formula  symmetry  lab value  method  volume [Å³ per atom]
Al4C2SeS  Pc, No. 7  -  r2SCAN  15.9
silver vanadium oxide (Ag3V4O12)  P1, No. 1  -  r2SCAN+U  12.8
intermetallic La2Pt6Al  R-3m, No. 166  -  r2SCAN  19.1
RuSi8As8S7  P1  -  r2SCAN+rVV10  21.7
Th(TeO3)2  P2_1/c, No. 14  -  r2SCAN  16.3
indium aluminum tin phosphide (In17Al18SnP36)  Pm, No. 6  -  r2SCANh  22.9
intermetallic TiCu3Zn  Cmcm, No. 63  -  r2SCAN  12.8
chalcopyrite CuInTe2  -  volume 29.33 Å³/atom (diffraction)  r2SCANh  30.2